Computed values

According to r2SCAN+rVV10, an isolated sheet of plumboselite (O5Pb3Se) in #36 (1 ML) has an ionization potential of 5.74 eV.

According to HSE12, the (010) surface of triclinic LiC2HO2 in #2 (9.4 Å slab) has an ionization potential of 7.62 eV.

According to LDA, the (110) surface of tetragonal Ca3Se4Sn in #123 (11.8 Å slab) has an ionization potential of 4.32 eV.

At the r2SCAN level, the (010) surface of Cs2SnHg2Te4 in C2/m (7.0 Å film) shows an ionization potential of 3.80 eV.

According to r2SCAN, the (010) surface of LaSeO3F in P-1 (13.4 Å film) has an ionization potential of 5.59 eV.

Experimentally, TiO2 (P42/mnm) has an ionisation energy of 7.36 eV (single crystal, (001) face, photoelectron spectroscopy). At the WC level, the (001) surface of orthorhombic TiO2 (titanium dioxide) in #62 (9.0 Å slab) shows an ionization potential of 6.57 eV.

At the TM level, the (010) surface of triclinic ZnTiO3 (zinc metatitanate) in #2 (9.7 Å slab) shows an ionization potential of 7.15 eV.

At the HSE06 level, the (11-20) surface of trigonal Al2InPSb2 in #156 (8.5 Å slab) shows an ionization potential of 5.31 eV.

According to HSEsol, the (001) surface of SnGe2 in Imma (12.0 Å film, hydrogen-capped) (remark: doubtful: this k-mesh is coarse for a metal) has an ionization potential of 4.52 eV.

According to PBEsol, the (010) surface of orthorhombic Ag2GeS4Si in #31 (12.8 Å slab) has an ionization potential of 5.42 eV.

According to r2SCAN, the (11-20) surface of rhombohedral CsSrBr3 (cesium strontium bromide) in #161 (8.4 Å slab) has an ionization potential of 6.79 eV.

According to r2SCAN, the (001) surface of monoclinic Cs2F7Pa in #15 (10.4 Å slab) has an ionization potential of 8.23 eV.

According to TASK, a sheet of Bi4Sb2Se4Te5 in Cm (1 layer) (remark: doubtful) has an ionization potential of 5.35 eV.

According to r2SCAN, the (101) surface of Rb2PdI6 in I4/m (6.3 Å film) has an ionization potential of 5.79 eV.

At the HSE06 level, the (001) surface of orthorhombic CaO2Zn in #62 (10.7 Å slab) shows an ionization potential of 6.95 eV.

At the HSE06 level, the (11-20) surface of trigonal Al2O6PbZr in #164 (6.9 Å slab) shows an ionization potential of 5.13 eV.

At the HSE06+D3 level, a sheet of Zr4SnSe10 in C2/m (2 layers) shows an ionization potential of 6.28 eV.

According to r2SCAN, the (001) surface of monoclinic CuInSe3Sr in #11 (17.0 Å slab) has an ionization potential of 4.92 eV.

At the TASK level, the (100) surface of tetragonal ordered Ga0.2Al0.8Sb in #119 (8.7 Å slab) shows an ionization potential of 5.06 eV.

According to PBEsol, the (100) surface of tetragonal As4Cd2GeSn in #82 (6.0 Å slab) has an ionization potential of 4.71 eV.

According to r2SCAN, the (100) surface of tetragonal ordered In0.8Al0.2P in #119 (8.2 Å slab) has an ionization potential of 5.50 eV.

At the HSEsol level, the (010) surface of monoclinic AgCaS3Y in #11 (7.8 Å slab) shows an ionization potential of 5.83 eV.

At the r2SCAN+D3(BJ) level, an isolated sheet of monoclinic Hf2Se8SnV in #10 (2-layer) (remark: not the ground state) shows an ionization potential of 5.93 eV.

At the LDA level, the (11-20) surface of rhombohedral BrKO3 in #160 (8.9 Å slab) shows an ionization potential of 6.85 eV.

At the HISS level, the (001) surface of Y2Te3 in Fddd (12.9 Å film) shows an ionization potential of 5.71 eV.

According to r2SCAN, the (10-10) surface of rhombohedral ordered Sc0.5Ga0.5N in #166 (5.4 Å slab) has an ionization potential of 3.64 eV.

According to GAM, the (010) surface of Ti2Se3 in P21/m (7.0 Å film) has an ionization potential of 4.80 eV.

At the r2SCAN level, the (100) surface of tetragonal B2C2Sr in #127 (8.1 Å slab) shows an ionization potential of 4.19 eV.

At the r2SCAN level, the (001) surface of tetragonal CdK2S4Sn in #121 (10.1 Å slab) shows an ionization potential of 5.97 eV.

According to PBEsol, the (110) surface of K2NaCrH6 in Fm-3m (8.5 Å film) has an ionization potential of 4.15 eV.

At the r2SCAN+D3(BJ) level, the (10-11) surface of hexagonal BaGa3 in #194 (3.6 Å slab) shows an ionization potential of 3.89 eV.

According to PBEsol, an isolated sheet of AlAsSSi (remark: doubtful) has an ionization potential of 5.62 eV.